Computed values

We ran DFT-PBE on BaZnSe2 (P3m1, #156) (at 0.5 GPa) and found that its lattice parameter a is 4.450 Å, its unit cell dimension c is 7.930 Å, its mass density is 4.404 g cm⁻³, its mean nearest-neighbour (NN) spacing is 2.642 Å, its min. Ba–1NN distance is 3.011 Å and its largest Ba–ligand distance in the first coordination shell is 3.216 Å.
When ordered ZrS1.5Te0.5 (Pmn21, #31) (-1% biaxial strain in the (010) plane) is calculated with SCAN, the calculated electronic band gap is 0.00 eV.
We ran DFT (LDA) on ordered Ge0.75Si0.25 (Cm, #8) and found that its ΔH_f is 0.01 eV/atom.
When ordered Ba0.25Sr0.75Pb (Cm, #8) (+0.5% biaxial strain in the (001) plane) is calculated with DFT-PBE, the DOS near E_F (about ±0.2 eV) is 0.459 states/eV per atom, the E_strained − E_unstrained is 0.313 meV per atom and the ⟨σ_∥⟩ (tension positive) is 0.301 GPa.
When BaPd2Sb2 (P4/mmm) (-1% biaxial strain in the (001) plane) is calculated with CHGNet 0.3.0 (machine-learned potential) (remark: without LO-TO splitting), the ω_max(Γ) is 161 cm^-1.
When aluminum nitride (AlN) (P-6m2, #187) is calculated with PW91 (remark: doubtful: it includes the strain energy of another functional's geometry), the energy relative to the rock-salt phase is 655.4 meV per atom.
We ran DFT (LDA) on zinc-blende Si0.5Ge0.5 and found that its arithmetic mean of the Voigt and Reuss shear moduli is 62.21 GPa, its Hill Young's modulus E_H is 150.3 GPa, its E − E(Pm) is -6.80 meV per atom, its ν_VRH is 0.208 and its empirical-model Hv is 9.394 GPa.
We ran MACE-MPA-0 (machine-learned potential) on CoNi2Cu (P2/m, #10) (remark: without LO-TO splitting) and found that its ω_max(Γ) is 278 cm^-1.
When Li3Ga (Fm-3m, #225) is calculated with DFT-PBE, the ΔH_f is -0.21 eV/atom.
When tantalum pentoxide (Ta2O5) (Pmm2, #25) (+2% biaxial strain in the (001) plane) is calculated with PET-MAD-S 1.6 (machine-learned potential), the cell volume per atom is 12.8 Å³/atom. Measurements on unstrained Ta2O5 (Pmmm) find a volume of 12.73 Å³/atom (diffraction).
When In2GaS3 (Immm) (-1.5% biaxial strain in the (001) plane) is calculated with DFT-PBE, the DOS near E_F (about ±0.2 eV) is 0.338 states/eV per atom, the E_strained − E_unstrained is 2.850 meV per atom and the ⟨σ_∥⟩ (tension positive) is -1.376 GPa.
When fcc palladium is calculated with DFT-PBEsol, the DOS near E_F (about ±0.2 eV) is 2.131 states/eV per atom, the average electron speed at the Fermi level is 2.935 10⁵ m/s, the arithmetic mean of the Voigt and Reuss shear moduli is 58.22 GPa, the Hill Young's modulus E_H is 159.6 GPa, the C11 is 248.4 GPa and the C12 is 183.5 GPa. Measurements on Pd (Fm-3m) find a shear modulus of 43 GPa (polycrystal, 298 K, coarse-grained, ultrasonic), a Young's modulus of 112 GPa (fcc, 298 K), a C11 of 221 GPa (fcc, single crystal) and a C12 of 176.04 GPa (single crystal, 300 K).
When ordered In0.5Ga0.5N (Pmn21, #31) is calculated with HSE06@PBE, the calculated electronic band gap is 1.27 eV. When In0.5Ga0.5N (alloy, wurtzite, P63mc) is measured, the band gap is 1.75 eV (film, 295 K, optical absorption).
When ordered In0.5Ga0.5P (P3m1, #156) is calculated with GFN1-xTB (tight binding), the arithmetic mean of the Voigt and Reuss shear moduli is 32.82 GPa, the Hill Young's modulus E_H is 85.34 GPa, the C11 is 115.5 GPa, the C12 is 49.35 GPa, the C13 is 41.04 GPa and the C33 is 148.1 GPa.
When rock-salt silver fluoride (Fm-3m, #225) is calculated with r2SCAN+rVV10 (remark: doubtful), the DOS near E_F (about ±0.2 eV) is 0.103 states/eV per atom.
When Hf3Ge3N8 (R3, #146) is calculated with PET-OMat-S (machine-learned potential) (remark: without LO-TO splitting), the ω_max(Γ) is 820 cm^-1.
We ran r2SCAN+rVV10 on FeNi6Al (P4/mmm, #123) (remark: doubtful: it includes the strain energy of another functional's geometry) and found that its ΔH_f is -0.27 eV/atom.
We ran DFT-PBEsol on CsW3O9 (P6/mmm, #191) (+1% uniaxial strain along [0001], other dimensions held) and found that its DOS near E_F (about ±0.4 eV) is 0.121 states/eV per atom, its E_strained − E_unstrained is 2.210 meV per atom and its applied uniaxial stress (σ > 0 for tension) is 5.396 GPa.
When HgCd2S2Se (P3m1) (-2.4% biaxial strain in the (0001) plane, other dimensions held) is calculated with DFT-PBEsol, the mean nearest-neighbour (NN) spacing is 2.504 Å, the min. S–1NN distance is 2.474 Å and the largest S–ligand distance in the first coordination shell is 2.519 Å.
When Fe2GaP (P21) is calculated with DFT-PBEsol, the min. Ga–1NN distance is 2.372 Å and the largest Ga–ligand distance in the first coordination shell is 2.832 Å.
We ran PBE+D3(BJ) on ordered Hf0.5Ti0.5NCl (Pmm2, #25) (remark: doubtful) and found that its relative permittivity ε_r (electronic contribution, averaged over directions) is 6.873 and its isotropically averaged refractive index n(λ → ∞) is 2.622.
When RbTiSSe (Pmm2, #25) (on the lattice of KTiSSe) is calculated with DFT (LDA), the DOS near E_F (about ±0.2 eV) is 0.824 states/eV per atom, the average electron speed at the Fermi level is 1.499 10⁵ m/s, the spin polarization P close to the Fermi level is 49.62 % and the maximum local spin moment is 0.613 μ_B.
When Sc4CN3 (Pm-3m, #221) is calculated with TPSS, the ΔH_f is -1.58 eV/atom.
When K3TeF (Pm-3m, #221) is calculated with TASK, the CBM effective mass is 0.48 m_e.
We ran DFT-PBE on Mn3SnO (R-3m, #166) and found that its magnetic moment is 0.00 μ_B/atom.
We ran revPBE on ZnS (P3m1) and found that its harmonic mean of the directional hole effective masses is 0.392 m_e. Experimentally, ZnS (phase not stated) has a hole mass of 0.58 m_e (300 K, zincblende and wurtzite not distinguished).
We ran GLLB-SC on a 2D form of BaIn2Te4 (on the lattice of BaBi2Te4) and found that its harmonic mean of the directional hole effective masses is 0.394 m_e.
We ran PET-MAD-S 1.6+D3(BJ) (machine-learned potential) on ordered In0.25Ga0.75Se (Cm, #8) (-0.8% biaxial strain in the (100) plane) and found that its cell volume per atom is 25.3 Å³/atom.
We ran DFT-r2SCAN on ZrPtGe (F-43m, #216) and found that its harmonic mean of the directional hole effective masses is 0.369 m_e.
We ran HSE06+D3(BJ)-ATM on TiSi2O6 (C2, #5) (+2% biaxial strain in the (100) plane, other dimensions held) and found that its calculated electronic band gap is 6.02 eV.
We ran DFT-r2SCAN on Ge2In2STe4 (Cm, #8) (at 2 GPa) and found that its lattice parameter a is 13.04 Å, its cell parameter along the b axis is 5.873 Å, its unit cell dimension c is 9.146 Å, its mass density is 6.140 g cm⁻³, its mean nearest-neighbour (NN) spacing is 2.710 Å and its min. S–1NN distance is 2.574 Å.
We ran DFT-PBEsol on molybdenum (Mo) (Fm-3m, #225) and found that its cell volume per atom is 15.6 Å³/atom. Experiment gives Mo (Im-3m) a volume of 15.57 Å³/atom (diffraction).